rhombohedral Sb2Se3 (R-3m); r2SCAN+rVV10; net spin moment 0.00 μB per atom
terbium thorium selenide Tb6ThSe8 (C2/m); r2SCAN meta-GGA; mass per unit volume 7.83 g/cm³; energy above the lowest-energy combination of other phases 13 meV per atom; Fermi-level density of states 0.46 per eV per atom
Rh (R3m); r2SCAN meta-GGA; cell volume per atom 14.1 Å³/atom [experiment: Rh (Fm-3m): volume = 13.75 Å³/atom (diffraction)]
lithium indium oxide LiInO2 (Fd-3m); r2SCAN+rVV10; bulk modulus B_0 111 GPa